Computed values

rhombohedral VCo3Ge3Si (space group #146)
functional: MGGAC
DOS within ~0.2 eV of EF: 0.854 states/eV per atom

AuNiO2 (space group C2/c), on the lattice of AgNiO2
functional: MS-PBEl
DOS within ~0.2 eV of EF: 0.406 states/eV per atom
spin polarisation in the vicinity of the Fermi level: 73.21 %
largest local magnetic moment (spin contribution): 1.144 μ_B

tetragonal Sc5PSe4 (space group #87), at 8 gigapascals
functional: r²SCAN
DOS within ~0.2 eV of EF: 0.452 states/eV per atom

orthorhombic VMnIrRh (space group #47), biaxially strained by +4.5% in the (001) plane
functional: r²SCAN
remark: doubtful
DOS within ~0.2 eV of EF: 0.973 states/eV per atom
average band velocity magnitude at EF: 3.410 10⁵ m/s
spin polarisation in the vicinity of the Fermi level: -18.65 %
largest local magnetic moment (spin contribution): 3.564 μ_B
atomic orbital magnetic moment (most magnetic element): 0.022 μ_B
strain energy per atom: 43.69 meV/atom

orthorhombic Nb2Mo5Co (space group #47)
functional: r²SCAN
DOS within ~0.2 eV of EF: 0.515 states/eV per atom
spin polarisation in the vicinity of the Fermi level: 5.32 %
largest local magnetic moment (spin contribution): 1.700 μ_B

tetragonal Ta5RuGe2 (space group #115), lattice fixed to that of V5RuGe2
functional: HSE06
DOS within ~0.2 eV of EF: 0.230 states/eV per atom

GeBi2Se4 (space group R-3m), -1.6% biaxial strain in the (0001) plane
functional: PBEsol
DOS within ~0.2 eV of EF: 0.444 states/eV per atom
strain energy per atom: 2.678 meV/atom
mean biaxial stress (tension positive): -0.939 GPa

Ta4Au (space group Fmmm), +1.6% biaxial strain in the (001) plane
functional: r²SCAN
DOS within ~0.2 eV of EF: 0.876 states/eV per atom
strain energy per atom: 6.870 meV/atom
mean biaxial stress (tension positive): 4.092 GPa

cubic Sr2Au6In (space group #225), at 1.5 gigapascals
functional: r2SCAN-L
DOS within ~0.2 eV of EF: 0.237 states/eV per atom

rhombohedral KSmSe2 (space group #166)
functional: r²SCAN
DOS within ~0.2 eV of EF: 1.256 states/eV per atom
average band velocity magnitude at EF: 0.461 10⁵ m/s
spin polarisation in the vicinity of the Fermi level: 99.76 %
largest local magnetic moment (spin contribution): 5.046 μ_B

tetragonal UPSe (space group #129), [001] axis strained uniaxially by +1.6%
functional: rMS-RPBEl
DOS within ~0.2 eV of EF: 1.800 states/eV per atom
spin polarisation in the vicinity of the Fermi level: 84.12 %
largest local magnetic moment (spin contribution): 2.111 μ_B
measured: unstrained UPSe (P4/nmm): ordered moment 1.35 μB (for U, 4 K, neutron powder diffraction)

rhombohedral Hf4N3 (space group #166)
functional: PBEsol
DOS within ~0.2 eV of EF: 0.417 states/eV per atom

monoclinic ordered LaMg2.5Zn1.5 (space group #5)
functional: optB88-vdW
DOS within ~0.2 eV of EF: 0.835 states/eV per atom

BaSrZn2Sn2 (space group P-3m1), -1.6% biaxial strain in the (0001) plane
functional: r²SCAN
DOS within ~0.2 eV of EF: 0.235 states/eV per atom
strain energy per atom: 5.442 meV/atom
mean biaxial stress (tension positive): -1.709 GPa

tetragonal Ta2Mn3Al (space group #123), biaxially strained by -1.2% in the (110) plane
functional: LDA
DOS within ~0.2 eV of EF: 0.977 states/eV per atom
spin polarisation in the vicinity of the Fermi level: -66.32 %
largest local magnetic moment (spin contribution): 0.797 μ_B

orthorhombic ZrNiSi3 (space group #65), at 12 gigapascals
functional: LDA
DOS within ~0.2 eV of EF: 0.202 states/eV per atom

rhombohedral HfInSe2 (space group #166)
functional: r²SCAN
DOS within ~0.2 eV of EF: 0.424 states/eV per atom
average band velocity magnitude at EF: 6.088 10⁵ m/s

rhombohedral BiTiF6 (space group #148), [0001] axis strained uniaxially by -0.75%
functional: PBEsol
DOS within ~0.2 eV of EF: 0.839 states/eV per atom
spin polarisation in the vicinity of the Fermi level: 99.99 %
largest local magnetic moment (spin contribution): 0.858 μ_B
strain energy per atom: 0.019 meV/atom
axial stress under uniaxial loading (tensile positive): -0.174 GPa

rhombohedral In3Te4 (space group #166), [0001] axis strained uniaxially by -3%
functional: TM
DOS within ~0.2 eV of EF: 0.216 states/eV per atom

tetragonal Gd2AgZn (space group #123), ε_biax = +2% in the (001) plane, all other strains zero
functional: r²SCAN
DOS within ~0.2 eV of EF: 0.762 states/eV per atom
average band velocity magnitude at EF: 3.395 10⁵ m/s
spin polarisation in the vicinity of the Fermi level: 19.80 %
largest local magnetic moment (spin contribution): 6.948 μ_B
strain energy per atom: 7.360 meV/atom
mean biaxial stress (tension positive): 2.596 GPa

IrSb (space group P63/mmc)
functional: r2SCAN+SOC
DOS within ~0.2 eV of EF: 0.460 states/eV per atom
average band velocity magnitude at EF: 7.426 10⁵ m/s

ScSnN (space group P-6m2)
functional: r²SCAN
DOS within ~0.2 eV of EF: 0.247 states/eV per atom

monoclinic PtMoTe4 (space group #12)
functional: LDA
DOS within ~0.2 eV of EF: 0.509 states/eV per atom

monoclinic La4Co2ZnCd2 (space group #6), biaxially strained by -1.5% in the (001) plane
functional: WC
DOS within ~0.2 eV of EF: 0.869 states/eV per atom